{"formula": "tetragonal HfZrSi2Se8", "sg": "I-4", "xc": "r2SCAN", "ΔHf [eV atom⁻¹]": -0.79}
{"formula": "orthorhombic BCTSe (BaCu2SnSe4)", "sg": "Ama2", "case": "Sn-site vanadium, 1 in 4", "xc": "HSE06", "remark": "doubtful", "theoretical largest energy gap near the Fermi level [eV]": 0.840, "observed": "undoped BaCu2SnSe4 (Ama2): band gap = 1.72 eV (powder)"}
{"formula": "tetragonal CaPdBN", "sg": "P4/nmm", "case": "(100) surface plane, 9.3 Å film", "xc": "PBEsol", "vacuum work function [eV]": 3.15}
{"formula": "tetragonal WFePt2", "sg": "I4/mmm", "case": "(100) surface plane, 7.5 Å film", "xc": "r2SCAN", "theoretical band gap [eV]": 0.00}
{"formula": "Cu2ZnSiSe2Te2", "sg": "Fmm2", "case": "Ge substituting for Si, 1 in 4", "xc": "r2SCAN", "a-axis length [Å]": 8.115, "lattice constant b [Å]": 8.235, "unit-cell parameter c [Å]": 11.47, "avg. dopant–NN distance (4 neighbors) [Å]": 2.520, "lattice volume change on a per-atom basis [%]": 0.666}
{"formula": "tetragonal CaBi", "sg": "P4/mmm", "case": "neutral native Bi interstitial (Bi_i), 32-atom cell", "xc": "r2SCAN", "max. displacement of host atoms [Å]": 0.968}
{"formula": "tetragonal LiVN2", "sg": "I-42d", "case": "neutral vanadium-on-Li antisite, 40-atom cell", "xc": "PBEsol", "total magnetization of the cell [Bohr magnetons]": 3.926, "largest on-site spin moment [Bohr magnetons]": 1.123}
{"formula": "cubic Sc2PdCu", "sg": "Fm-3m", "case": "neutral Pd-on-Sc antisite (Pd_Sc), 32-atom cell", "xc": "MS0", "density of states N(E) averaged over approximately EF ± 0.4 eV [states/eV per atom]": 0.624}
{"formula": "triclinic NbSe2Cl2", "sg": "P-1", "case": "free-standing 2D crystal, 1 layer", "xc": "HSE06+D3", "cleaving energy [J m-2]": 0.20}
{"formula": "orthorhombic Ru3Rh", "sg": "Imm2", "case": "(100) surface plane, 6.7 Å film", "xc": "PBEsol", "density of states N(E) averaged over approximately EF ± 0.2 eV [states/eV per atom]": 1.309}
{"formula": "monoclinic As2S2Se", "sg": "P21/c", "case": "free-standing 2D crystal, 1 layer", "xc": "LDA", "remark": "doubtful: it includes the strain energy of another functional's geometry", "ΔHf [eV atom⁻¹]": -0.04}
{"formula": "monoclinic Ca2Hf3O8", "sg": "C2/m", "xc": "r2SCAN", "CBM effective mass [m_e]": 0.99}